Calculated properties

compound, space group, case, expt., method, remark, result
bare tungsten(110), -, "bis(cyclopentadienyl)dimethylhafnium adsorbed on a full inhibitor layer of butanal (bound by butanal → C4H7O* + ½ H2; 4.0 per nm²), 1.48 nm² cell, gas at 10 Pa", -, transition-state theory on optB88-vdW//r2SCAN+rVV10, not checked against measurements; with estimated vibrations, "log10 of the equilibrium site occupancy (fraction of sites) by the intact molecule at 250 °C, neglecting reactions -8.6"
interstitial Mo atom in borosilicate glass with a B:Si ratio of 4:15, -, "charge 0, mean over cells", -, PBEsol on r2SCAN geometries, not checked against measurements; the glass is a bond-switching model, barrier for 10 Å migration out of its deepest site 1.65 eV
low-density a-InGaZnO4 (ρ = 5.24 g/cm³), -, "Zn atom (bonded to 4 O; 3.93 Å from the defect) at an O vacancy holding two H (charge +2; as one H on metal and a hydroxyl; the missing O was bonded to 2 Ga and 1 Zn; nearest metals Ga at 1.7 Å, Ga at 1.9 Å, In at 4.0 Å, Ga at 4.0 Å and Zn at 4.2 Å)", -, r2SCAN meta-GGA, such values missed their lab check; a learned potential made the glass, zinc-67 quadrupolar coupling C_Q 27.0 MHz; quadrupolar asymmetry 0.73
the gas-phase dissociation ReOCl → ReCl + O, -, -, -, r2SCAN-D4//ωB97X-D3(BJ), not checked against measurements; a ground state's spin is unsure, bond dissociation energy at 0 K 7.13 eV
"Be and Ti co-doped wurtzite AlN (8.33% and 8.33% of cation sites, respectively)", -, "stress-free, one quasi-random Al40Be4Ti4N48 cell, single domain", -, r2SCAN+rVV10, not checked against measurements, elastic stiffness coefficient c11 (Voigt notation) 382 GPa; elastic stiffness coefficient c12 (Voigt notation) 141 GPa; elastic stiffness coefficient c13 (Voigt notation) 117 GPa; elastic stiffness coefficient c33 (Voigt notation) 330 GPa; elastic stiffness coefficient c44 (Voigt notation) 115 GPa
Σ21 (4-21)[11-2] symmetric tilt grain boundary in CsCl-type RuAl, -, -, -, RPBE, not checked against measurements, W_sep (work of separation) 3.19 J/m2
one Mg atom on free-standing pristine hexagonal bilayer SiO2, -, -, -, r2SCAN+rVV10, this method missed its lab check, "binding energy at the most stable site, relative to the free atom (positive = bound) 0.11 eV; transition-state energy for penetration relative to the free atom 1.21 eV; formation energy at the most stable site, referenced to bulk Mg 1.70 eV; transition-state energy for passing through the sheet, relative to bulk Mg 3.02 eV"
A15 V3Si, Pm-3n, -, "formation enthalpy -163.3 kJ/mol, or -0.4231 eV/atom (powder, 298.15 K, fluorine bomb combustion calorimetry)", r2SCAN+rVV10//rev-vdW-DF2, -, formation energy from the elements -0.5 eV/atom
gas-phase dissociative electron attachment e⁻ + GaMe(OAc) → GaMe + OAc⁻, -, -, -, PBE0-D3(BJ)//ωB97X-D3(BJ), not checked against measurements, thermochemical threshold Eth(0 K) -0.01 eV
(2×1) phase of Cl-covered Si(001), -, "reaction GeH2(g) + Cl* → GeH2Cl* (insertion in a surface bond) at a surface Ge atom next to Si, 2.36 nm² cell", -, transition-state theory on rev-vdW-DF2//r2SCAN+rVV10, not checked against measurements; a barrierless path may exist, log10 of the rate constant in s⁻¹ from the adsorbed state at 800 °C 12.1; log10 of the rate constant in s⁻¹ from the adsorbed state at 1000 °C 12.2
amorphous indium-gallium oxide (1:1 In:Ga), -, "In atom (bonded to 6 O; 2.61 Å from the defect) at interstitial H (charge -1; as a hydroxyl; nearest metals Ga at 2.6 Å, In at 2.6 Å, In at 2.6 Å, In at 2.7 Å and In at 3.2 Å)", -, LAK on r2SCAN geometries, "such values missed their lab check, which had only other elements; a learned potential made the glass; it may ionize in a larger cell; metals trap two of the electrons, and in HSE06 such forms are almost never as stable as charge +1", nuclear quadrupole interaction constant C_Q(¹¹⁵In) 229 MHz
2H-WS2, P63/mmc, substitutional Rh on the W site, -, G0W0@r2SCAN + r2SCAN+rVV10 relaxation energies, less sure for a partly filled d or f shell; a charge may not be stable; a lower state may be missing; not converged with the cell's size; not checked against measurements, trap level Et − Ev (-/2-) 1.57 eV